DFT results

compound & space group & case & method & remark & result & experiment \\
\hline
ZrTiPd2Si2 & P-4m2 & - & DD-RSH-CAM & - & calculated minimum direct energy gap 0.799 eV & - \\
tetragonal strontium indium aluminum sulfide (SrInAlS4) & P4/nbm & on the lattice of SrGaAlS4 & HSE06 & - & calculated minimum direct energy gap 4.083 eV; directionally averaged hole effective mass (harmonic mean) 1.356 m_e & - \\
orthorhombic hafnium titanium palladium antimonide (HfTi2Pd4Sb4) & Ama2 & - & MS2 & - & calculated minimum direct energy gap 0.643 eV & - \\
cubic calcium yttrium oxide (CaY2O4) & Fd-3m & - & CAM-B3LYP & - & calculated minimum direct energy gap 9.025 eV; Voigt–Reuss–Hill shear modulus 53.82 GPa; modulus of elasticity (Hill average) 140.7 GPa; elastic constant C11 173.5 GPa; elastic constant C12 95.43 GPa; elastic constant C44 66.73 GPa & - \\
monoclinic C6H6N2O5 & P21/c & at 1 GPa & r2SCAN+D3(BJ) & - & calculated minimum direct energy gap 2.804 eV & - \\
cubic strontium hafnium platinum oxide (Sr2HfPtO6) & Fm-3m & at 10 GPa & DD-RSH-CAM & - & calculated minimum direct energy gap 5.154 eV; median optical excitation energy 10.91 eV & - \\
orthorhombic SeO2 & P212121 & at 3 GPa & LDA & - & calculated minimum direct energy gap 3.332 eV & - \\
trigonal B6NP4As & P3m1 & - & r2SCAN0 & - & calculated minimum direct energy gap 1.870 eV & - \\
monoclinic magnesium lead tin selenide (MgPbSn2Se4) & P2/m & - & HSE06 & - & calculated minimum direct energy gap 0.173 eV & - \\
rhombohedral GeCl3 & R-3 & at 2 GPa & GW (G₀W₀@HSE06) & - & calculated minimum direct energy gap 6.888 eV; median optical excitation energy 12.20 eV & - \\
cubic NaBaTiBiO6 & F-43m & -0.5% biaxial strain in the (001) plane & HSE06 & doubtful: two programs disagree under PBEsol & calculated minimum direct energy gap 2.431 eV & - \\
triclinic C4H12Br6O4Ta2 & P-1 & at 1 GPa & rVV10 & - & calculated minimum direct energy gap 2.427 eV & - \\
tetragonal Pb2GeO4 & I4/mmm & - & r²SCAN & - & calculated minimum direct energy gap 2.775 eV & - \\
rhombohedral indium zirconium chloride (In2ZrCl6) & R-3 & on the lattice of In2ZrBr6 & r2SCAN+rVV10 & - & calculated minimum direct energy gap 3.153 eV & - \\
monoclinic As2OS2 & C2/m & - & LDA & - & calculated minimum direct energy gap 1.259 eV & - \\
monoclinic C2H8FN4O4P & Cc & -1.5% uniaxial strain along [001] & SOGGA & - & calculated minimum direct energy gap 5.063 eV & - \\
orthorhombic strontium bismuth fluoride (SrBiF5) & Immm & - & HSE06 & - & calculated minimum direct energy gap 5.326 eV & - \\
orthorhombic Ag2HgGeSe4 & Pmn21 & +2% biaxial strain in the (001) plane, other dimensions held & HSE06 & - & calculated minimum direct energy gap 0.543 eV & - \\
tetragonal InAl4N4As & I-4 & - & r²SCAN & - & calculated minimum direct energy gap 2.274 eV & - \\
rhombohedral indium aluminum phosphide (In3Al2P5) & R3m & -3% biaxial strain in the (11-20) plane & r²SCAN & - & calculated minimum direct energy gap 1.707 eV & In3Al2P5 (alloy, P63mc): band gap = 2.23 eV (nanostructure, 300 K, photoluminescence) \\
tetragonal Cs2HAuCl6 & I4/mmm & - & HSE12 & - & calculated minimum direct energy gap 3.275 eV & - \\
trigonal Al6Se5S & P3m1 & at 1 GPa & HSE06+D3 & - & calculated minimum direct energy gap 3.138 eV; directionally averaged hole effective mass (harmonic mean) 0.473 m_e & - \\
cubic copper lead tungsten selenide (Cu6PbWSe8) & F-43m & - & TPSSh & doubtful: the run may have ended in a false, metastable or unconverged electronic or spin state & calculated minimum direct energy gap 0.231 eV & - \\
rhombohedral AsCl3 & R-3 & at 8 GPa & DSH & - & calculated minimum direct energy gap 4.979 eV & - \\
monoclinic C14H8Se2 & P21/c & +2% biaxial strain in the (100) plane & evGW@r2SCAN & - & calculated minimum direct energy gap 4.706 eV & - \\
hexagonal GaTe & - & at 4 GPa & HSE06+D3(BJ) & - & calculated minimum direct energy gap 1.673 eV & GaTe (P63/mmc): smallest direct gap = 1.45 eV (film, optical transmission) \\
monoclinic strontium calcium iron nitride (SrCaFeN2) & C2/m & -2.25% uniaxial strain along [100] & PBEsol0 & - & calculated minimum direct energy gap 2.960 eV; maximum spin magnetic moment on a single atom 3.209 μB & - \\
monoclinic KO3Cl & - & - & vdW-DF2 & - & calculated minimum direct energy gap 4.652 eV & band gap = 8.0 eV (reflection and photoemission yield spectra) \\
monoclinic Si2HCl5 & P21/c & +3.6% uniaxial strain along [001] & PBE0 & - & calculated minimum direct energy gap 6.930 eV & - \\
monoclinic C8H4Cl2N2 & C2/c & at 8 GPa & HSE06+D3(BJ) & - & calculated minimum direct energy gap 3.071 eV & - \\
Zn2MoO5 & C2 & - & LDA & - & calculated minimum direct energy gap 2.112 eV & - \\
tetragonal Mg2Ti2Ir2InAl & P-4m2 & -1% biaxial strain in the (001) plane & LAK & - & calculated minimum direct energy gap 1.184 eV & - \\